Computed values

1. nickel (Im-3m): r²SCAN (remark: doubtful: the cell is unstable against strain in DFT) elastic constant C11 155.3 GPa, elastic constant C12 242.1 GPa, elastic constant C44 170.8 GPa
2. B20 NiSi (P213): MACE-MPA-0 (machine-learned potential) longitudinal speed of sound in a polycrystal 6.544 km/s, transverse speed of sound in a polycrystal 3.187 km/s, elastic Debye temperature 476.4 K; vs measured: NiSi (Pnma): Debye temperature 497 K (single crystal, calorimetric, T^3 term of the low-temperature specific heat)